Computed values

Calculations on KW<sub>2</sub>SbO<sub>8</sub> (space group #2) with r2SCAN yield a theoretical E<sub>g</sub> of 3.69 eV.

Calculations on Li5Sr3Si4 (space group P-6) with r2SCAN+rVV10 yield a theoretical E<sub>g</sub> of 0.00 eV.

With r2SCAN, we obtain for ScZrV<sub>2</sub>O<sub>6</sub> (space group #146) a theoretical E<sub>g</sub> of 0.41 eV.

With HSE06, we obtain for Mg2Be8Se7S3 (space group P-4m2) a theoretical E<sub>g</sub> of 3.47 eV.

Calculations on NaMo3N4 (space group R3m) with PBEsol yield a theoretical E<sub>g</sub> of 0.00 eV.

Calculations on LiTl2CoF6 (space group Fm-3m) with r2SCAN yield a theoretical E<sub>g</sub> of 0.52 eV.

Calculations on Ac3ThBi4 (space group C2/m) with r2SCAN yield a theoretical E<sub>g</sub> of 0.00 eV.

With HSE06, we obtain for NbTeI (space group #157) a theoretical E<sub>g</sub> of 0.60 eV.

Calculations on Fe<sub>3</sub>Te (space group #59) with r2SCAN yield a theoretical E<sub>g</sub> of 0.00 eV.

With DD-r2SCANH with spin-orbit coupling, we obtain for ZnBe<sub>4</sub>Se<sub>5</sub> (space group #160) a theoretical E<sub>g</sub> of 3.24 eV.

Calculations on Cu6Cd3Sb4S12 (space group R3) with HSE06 yield a theoretical E<sub>g</sub> of 1.57 eV.

Calculations on MgNiP<sub>2</sub>O<sub>7</sub> (space group #9) with r2SCAN+U yield a theoretical E<sub>g</sub> of 3.80 eV.

Calculations on CsKS (space group #216) with HSE06 yield a theoretical E<sub>g</sub> of 3.82 eV.

With HSE06, we obtain for Pt<sub>3</sub>SnO<sub>8</sub> (space group #10) a theoretical E<sub>g</sub> of 1.59 eV.

With HSEsol, we obtain for GeSi<sub>2</sub>Se<sub>6</sub> (space group #15) a theoretical E<sub>g</sub> of 2.07 eV.

Calculations on ordered Mg<sub>0.75</sub>Zn<sub>0.25</sub>O<sub>2</sub> (space group #148) with HSE06 yield a theoretical E<sub>g</sub> of 5.59 eV.

With HSE06, we obtain for IrP<sub>3</sub>O<sub>9</sub> (space group #9) a theoretical E<sub>g</sub> of 4.32 eV.

With r2SCAN, we obtain for LaCd<sub>9</sub>Zn<sub>2</sub> (space group #141) a theoretical E<sub>g</sub> of 0.00 eV.

Calculations on Pt<sub>8</sub>Ir<sub>2</sub>Te<sub>3</sub>Se<sub>17</sub> (space group #6) with r2SCAN yield a theoretical E<sub>g</sub> of 0.08 eV.

Experiment gives AgPbBiSe3 (cubic, Fm-3m) a band gap of 0.48 eV. Calculations on AgPbBiSe<sub>3</sub> (space group #44) with HSE06 (remark: without spin-orbit coupling) yield a theoretical E<sub>g</sub> of 0.18 eV.

As measured, InS (Pnnm) has a band gap of 1.9 eV (single crystal, 300 K, optical measurements). With r2SCAN, we obtain for InS (space group Immm) a theoretical E<sub>g</sub> of 1.74 eV.

Calculations on PZT 50/50 (space group #160) with HSE06 yield a theoretical E<sub>g</sub> of 3.88 eV.

Calculations on Ba2YVO6 (space group Fm-3m) with HSE06 yield a theoretical E<sub>g</sub> of 2.84 eV.

Calculations on Li2ZnS2 (space group P3m1) with TASK yield a theoretical E<sub>g</sub> of 3.79 eV.